First-principles data

Q: What does r2SCAN give for Ti2CoAl5 (space group P4/mmm) (at 4.5 GPa)?
A: The density of states N(E) averaged over approximately E_F ± 0.2 eV is 0.454 states/eV per atom, the spin polarization P close to the Fermi level is -30.09 % and the highest spin moment of any atom is 1.373 μ_B.

Q: What does r2SCAN give for InRh₂V₂ (space group I4/mmm, No. 139) (constrained to the Ta₂Rh₂In lattice)?
A: The density of states N(E) averaged over approximately E_F ± 0.2 eV is 0.891 states/eV per atom.

Task: estimate the r2SCAN result for RhLaP (space group P6₃/mmc, No. 194).
Answer: density of states N(E) averaged over approximately E_F ± 0.2 eV 0.841 states/eV per atom, isotropic shear modulus μ (Hill approximation) 39.72 GPa, VRH Young's modulus 107.5 GPa, C11 202.8 GPa, C12 128.7 GPa and C13 75.80 GPa

Q: What does WC give for BiCuAu₂ (space group P4/mmm, No. 123)?
A: The density of states N(E) averaged over approximately E_F ± 0.2 eV is 0.268 states/eV per atom and the average band velocity magnitude at E_F is 9.140 10⁵ m/s.

Q: What does PBEsol give for AuV₈ (space group I4/mmm, No. 139) (-1% uniaxial deformation along [001])?
A: The density of states N(E) averaged over approximately E_F ± 0.2 eV is 0.983 states/eV per atom, the strain energy is 0.869 meV/atom and the uniaxial stress (+ tensile, − compressive) is -2.067 GPa.

Q: What does PBEsol give for Sn (space group Pm-3m)?
A: The density of states N(E) averaged over approximately E_F ± 0.2 eV is 0.570 states/eV per atom, the isotropic shear modulus μ (Hill approximation) is 15.54 GPa, the VRH Young's modulus is 42.56 GPa, the C44 is 3.23 GPa and the Poisson's ratio (Hill) is 0.369.
When Sn (I41/amd) is measured, the Young's modulus is 55 GPa (polycrystal, rolled) and the Poisson's ratio is 0.36. When Sn (tetragonal, I41/amd) is measured, the shear modulus is 18.4 GPa.

Task: estimate the MS0 result for Sc2TiIn (space group P4/mmm).
Answer: density of states N(E) averaged over approximately E_F ± 0.2 eV 1.000 states/eV per atom and average band velocity magnitude at E_F 3.063 10⁵ m/s

Task: estimate the PBEsol result for Ni₃Pt₃Hf₂ (space group Pmmm, No. 47).
Answer: density of states N(E) averaged over approximately E_F ± 0.2 eV 0.216 states/eV per atom

Q: What does HISS give for Nb₇V₃ (space group C2/m, No. 12)?
A: The density of states N(E) averaged over approximately E_F ± 0.2 eV is 1.072 states/eV per atom.

Q: What does vdW-DF3-opt2 give for V₂TaSi₆ (space group C222, No. 21) ((001) plane strained biaxially by +3%)?
A: The density of states N(E) averaged over approximately E_F ± 0.2 eV is 0.465 states/eV per atom, the strain energy is 27.40 meV/atom and the average of the two in-plane principal stresses (tension taken as positive) is 10.24 GPa.

Task: estimate the r2SCAN-L result for ZrTe (space group P6̄m2, No. 187) (+2.4% uniaxial deformation along [112̄0]).
Answer: density of states N(E) averaged over approximately E_F ± 0.2 eV 0.160 states/eV per atom, average band velocity magnitude at E_F 2.833 10⁵ m/s, strain energy 3.640 meV/atom and uniaxial stress (+ tensile, − compressive) 2.083 GPa

Q: What does PBEsol+SOC give for NiCoRuV (space group Pmmm, No. 47) (constrained to the VRuCoPt lattice)?
A: The density of states N(E) averaged over approximately E_F ± 0.2 eV is 1.016 states/eV per atom, the highest spin moment of any atom is 1.185 μ_B and the magnitude of the largest atomic orbital magnetic moment is 0.069 μ_B.

Task: estimate the AM05+SOC result for CuAl2-type FeGe₂ (sheared by +3% between the [110] and [001] axes).
Answer: density of states N(E) averaged over approximately E_F ± 0.2 eV 0.519 states/eV per atom, highest spin moment of any atom 1.173 μ_B and magnitude of the largest atomic orbital magnetic moment 0.037 μ_B
In experiments on unstrained FeGe2 (tetragonal Al2Cu type, I4/mcm), the ordered moment is 1.2 μB (for Fe).

Task: estimate the PBEsol result for NiPt₅Fe₄ (space group P4/mmm, No. 123) (P = 6 GPa).
Answer: density of states N(E) averaged over approximately E_F ± 0.2 eV 0.897 states/eV per atom, spin polarization P close to the Fermi level -19.92 % and highest spin moment of any atom 2.800 μ_B

Q: What does rev-vdW-DF2 give for ZnCo₆Ge (space group P4/mmm, No. 123) (spin-polarized, FM)?
A: The density of states N(E) averaged over approximately E_F ± 0.2 eV is 1.217 states/eV per atom, the spin polarization P close to the Fermi level is -62.21 % and the highest spin moment of any atom is 1.615 μ_B.

Q: What does SCAN give for HgPbSe₂ (space group R3̄m, No. 166)?
A: The density of states N(E) averaged over approximately E_F ± 0.2 eV is 0.187 states/eV per atom and the average band velocity magnitude at E_F is 4.307 10⁵ m/s.